1. Ti2SnPb3O9 (space group Pmm2, No. 25): LDA formation energy -2.4 eV/atom
2. Ge2Sb2Te5 (space group Cm), +1% biaxial strain in the (001) plane: GGA-PBEsol lattice constant a 13.47 Å, lattice constant b 6.040 Å, lattice constant c 9.470 Å, density 6.266 g/cm³, mean distance to the nearest neighbour 2.850 Å, shortest distance from Ge to its first shell of neighbours 2.754 Å; vs experiment: unstrained Ge2Sb2Te5 (trigonal, P-3m1): density = 6.441 g/cm³ (X-ray density)
3. Al6Ni2Co (space group P-3m1, No. 164): SevenNet-0 (machine-learned potential) (remark: without LO-TO splitting) highest zone-center phonon frequency 291 cm-1
4. ZrSiC2 (space group Cm, No. 8): GGA-PBE volume 12 Å³/atom
5. K2GeBr6 (space group P4/mnc, No. 128), same cell size and shape as K2SnBr6: PBE+D3(BJ) theoretical smallest direct gap 1.016 eV
6. 33R-SiC (space group R3m, No. 160), +1% [1-100] uniaxial strain: PET-MAD-S 1.6+D3(BJ) (machine-learned potential) volume 10 Å³/atom; vs experiment: unstrained SiC (P3m1): volume = 10.34 Å³/atom (diffraction)
7. cubic GaSb: SevenNet-0+D3(BJ) (machine-learned potential) volume 29 Å³/atom
8. GaAlP2 (space group R3m): GFN1-xTB (tight binding) volume 22 Å³/atom
9. GaInO3 (space group R3c, No. 161), +0.8% [11-20] uniaxial strain: HSE06@PBE theoretical smallest direct gap 3.346 eV; vs experiment: unstrained GaInO3 (β-Ga2O3 type, C2/m): band gap = 3.3 eV (approximate)
10. rhombohedral KIO3 (space group R3m, No. 160), starting from the R3m structure: GGA-PBE volume 19 Å³/atom; vs experiment: KIO3 (P1): volume = 17.78 Å³/atom (diffraction)
11. NiCu3 (space group Cmmm), +1.2% biaxial strain in the (100) plane: GGA-PBEsol density of states within about 0.2 eV of the Fermi level 0.496 states/eV per atom, mean Fermi velocity 5.036 10⁵ m/s, energy relative to the unstrained cell 2.612 meV/atom, mean in-plane stress, positive in tension 3.522 GPa
12. HfTe2 (space group P-3m1): LDA volume 27 Å³/atom
13. KAs4O6I (space group P6/mmm, No. 191): GGA-PBEsol mean electron effective mass 0.38 m_e
14. Cs3Cl2Br (space group P-3m1, No. 164): GGA-PBE static dielectric constant 10
15. Bi3SbTe6, two-dimensional (2D) nanosheet: GGA-PBE ionization energy 5.3 eV
16. Ir3Ru4 (space group R-3m, No. 166): GGA-PBEsol formation energy 0.0 eV/atom
17. ordered Ga0.5Al0.5As0.5Sb0.5 (space group P3m1, No. 156), -0.8% [0001] uniaxial strain: GGA-PBE lattice constant a 4.216 Å, lattice constant c 6.895 Å, density 4.590 g/cm³, mean distance to the nearest neighbour 2.538 Å, shortest distance from Sb to its first shell of neighbours 2.624 Å, longest distance from Sb to its first shell of neighbours 2.690 Å
18. TaKO3 (space group Pm-3m, No. 221): vdW-DF2 theoretical band gap 2.0 eV; vs experiment: band gap = 3.5 eV (n-type)
19. NbHfN2 (space group P-6m2, No. 187): r²SCAN volume 11 Å³/atom
20. ordered Hg0.5Zn0.5S (space group P3m1, No. 156): Stillinger-Weber (force field) volume 22 Å³/atom
21. ordered Ge0.5Si0.5O2 (space group P21, No. 4), uniaxial strain ∥ [100]: +1.5%, transverse dimensions constant: GGA-PBEsol energy relative to the unstrained cell 0.354 meV/atom, uniaxial stress, positive in tension 0.781 GPa
22. Ba3HfTi2O9 (space group P4mm), -3.6% biaxial strain in the (001) plane: HSEsol theoretical band gap 3.1 eV
23. WGeSi (space group P4mm, No. 99): LDA volume 14 Å³/atom
24. PbGe3O8 (space group Immm, No. 71), same cell size and shape as PbSi3O8: GGA-PBEsol theoretical smallest direct gap 1.896 eV
25. Hf2TiTaO8 (space group P2/m): SevenNet-l3i5 (machine-learned potential) volume 12 Å³/atom
26. V2Ti (space group Fd-3m, No. 227), +1.5% [111] uniaxial strain: r²SCAN density of states within about 0.2 eV of the Fermi level 2.640 states/eV per atom, energy relative to the unstrained cell -0.772 meV/atom, uniaxial stress, positive in tension -0.870 GPa
27. Cs2Se3 (space group Cmc21): r²SCAN theoretical smallest direct gap 1.125 eV
28. Zn2SnSiO6 (space group R3), +1.6% biaxial strain in the (0001) plane: GGA-PBEsol strain normal to the (0001) plane -1.091 %
29. BiGaInCl (space group P63mc, No. 186): PBE+D3(BJ) formation energy -0.3 eV/atom
30. MoP (space group P-6m2), at 5 GPa: GGA-PBE volume 14 Å³/atom; vs experiment: MoP (P-6m2) at ambient pressure: volume = 14.35 Å³/atom (diffraction)
31. AsNbO4 (space group Pmn21): GGA-PBE (remark: doubtful) hole mass (harmonic mean over directions) 1.553 m_e
32. WTe2, two-dimensional (2D) nanosheet: GGA-PBEsol ionization energy 4.8 eV